Formula, Space group, expt., Theory, Remark, Result
CeFeGe3, I4mm, -, r2SCAN, -, interband part of Im ε(ω) at a photon energy of 3 eV 17; interband part of Im ε(ω) at a photon energy of 5 eV 13
BiY₂Sb, R3̄m, -, HSE06, -, bandgap calculated with spin–orbit coupling (SOC) 0.00 eV
Pt₃Ni₆La₂Ca, R3̄m, -, r2SCAN, -, formation energy -0.5 eV/atom
Ti₃Rb₃Te₁₁, P2₁/c, "volume = 34.52 Å³/atom (153 K, diffraction)", r²SCAN+rVV10, -, cell volume per atom 35 Å³/atom
GaTlLi₂Se₄, I4̄, -, r²SCAN+rVV10, -, band-gap shift per unit pressure 52.8 meV/GPa; calculated slope of Eg versus the natural logarithm of volume -1.93 eV; calculated logarithmic volume derivative of the minimum direct bandgap -1.93 eV; bulk modulus B 36.6 GPa
RuNaKF₆, P3̄1c, -, r2SCAN, -, average QTAIM charge of K 0.92 e; average QTAIM charge of Na 0.91 e; average QTAIM charge of Ru 2.20 e; average QTAIM charge of F -0.67 e
In₄PtNiSr₂, Amm2, -, r2SCAN, -, bandgap calculated with spin–orbit coupling (SOC) 0.00 eV
Ga₂In₅, P4/mbm, -, r2SCAN, -, DOS at the Fermi level 0.43 per eV per atom
IrFe₃Ti₂, P6₃/mmc, -, r2SCAN, -, interband part of Im ε(ω) at a photon energy of 0.5 eV 92; interband part of Im ε(ω) at a photon energy of 0.75 eV 64; interband part of Im ε(ω) at a photon energy of 1 eV 38; interband part of Im ε(ω) at a photon energy of 1.25 eV 37; interband part of Im ε(ω) at a photon energy of 1.5 eV 36; interband part of Im ε(ω) at a photon energy of 2 eV 27
AlHf₃B₄, Pmmm, -, r2SCAN, -, "plasma energy ħω_p 3.57 eV; vF,rms 4.71 ×10⁵ m/s; product of electrical resistivity ρ and carrier mean free path λ 19.7 ×10⁻¹⁶ Ω m²; minimum plasma frequency 3.06 eV; highest plasma frequency ωp in any direction 3.84 eV; ρλ along the most favorable axis 17.0 ×10⁻¹⁶ Ω m²"
SnIn₄S₈, R3m, -, r2SCAN, -, splitting of the top two valence bands 0.01 eV
CaAgP, P-62m, -, r2SCAN, -, average QTAIM charge of Ca 1.41 e; average QTAIM charge of Ag -0.08 e; average QTAIM charge of P -1.33 e
Ba3Ca3As4P2, P-62m, -, r²SCAN+rVV10, -, E above hull 65 meV per atom; E_coh 3.95 eV/atom; ρ_calc 4.09 g cm⁻³
V₂ThSrO₈, I4̄m2, -, r2SCAN, -, band-gap shift per unit pressure 8.6 meV/GPa; calculated slope of Eg versus the natural logarithm of volume -0.99 eV; calculated logarithmic volume derivative of the minimum direct bandgap -0.99 eV; bulk modulus B 115 GPa
NbBaCsSe₄, P2₁/m, -, r²SCAN+rVV10, -, calculated bandgap energy 2.0 eV
MgSnO3, Pnma, -, r2SCAN, -, "electron DOS mass mde 0.31 mₑ; effective conduction band density of states (300 K) 4.4e+18 cm⁻³; CB1–CB2 separation 2.61 eV; mh 3.9 mₑ; m*_DOS,h 12 mₑ; valence-band effective DOS at 300 K 1.1e+21 cm⁻³"
Nb₂S₉, P1̄, -, r²SCAN+rVV10 shifted to the HSE06 gap, -, "n at 589 nm along the indicatrix axis 36° from the crystallographic c axis 2.76; refractive index at 589 nm in a direction 45° from the b axis 2.99; n (λ = 589 nm, E at 41° to a) 3.65"
PbTl₂P₂O₇, R32, -, r²SCAN+SOC, -, valence-band spin splitting 0.00 meV; CB spin splitting 37 meV
Zn₁₄AgPd, P4/mmm, -, r2SCAN, -, electron occupation of the 4d subshell per palladium atom 9.6; Pd 4d-band center vs. EF (occupied states) -3.74 eV; electron occupation of the 4d subshell per silver atom 9.8; Ag 4d-band center vs. EF (occupied states) -5.97 eV; electron occupation of the 3d subshell per zinc atom 10; Zn 3d-band center vs. EF (occupied states) -8.09 eV
Na2Al(OH)4Cl, P4/nmm, -, r2SCAN, -, electron occupation of the 3p subshell per chlorine atom 5.7; occupied Cl 3p band center relative to the valence band maximum -0.76 eV
Cu2NiPS4, I-4, -, r2SCAN, -, occupied S 3p band center relative to the valence band maximum -5.02 eV
ULuBa₂O₆, I4/m, -, r²SCAN+U, -, "electron DOS mass mde 7.4 mₑ; effective conduction band density of states (300 K) 5.1e+20 cm⁻³; energy separation to the next conduction band of the same spin 0.02 eV; m*_DOS,h 36 mₑ; valence-band effective DOS at 300 K 5.3e+21 cm⁻³; splitting between the top valence band and the next same-spin band 1.10 eV"
BaZnGa3, I-4m2, -, r2SCAN, "metallic, and in good metals electrons carry most of the heat", Wiedemann–Franz estimate of κe at T = 300 K 29 W/(m·K); Pugh ratio (K/G) 1.54; longitudinal wave speed cL 4.02 km/s; transverse wave speed cT 2.38 km/s; average speed of sound 2.63 km/s; Debye temp. 279 K; minimum lattice contribution to the thermal conductivity 0.62 W/(m·K)
C2S2Cl4, P21/c, -, r²SCAN+rVV10, -, splitting of the top two valence bands 0.00 eV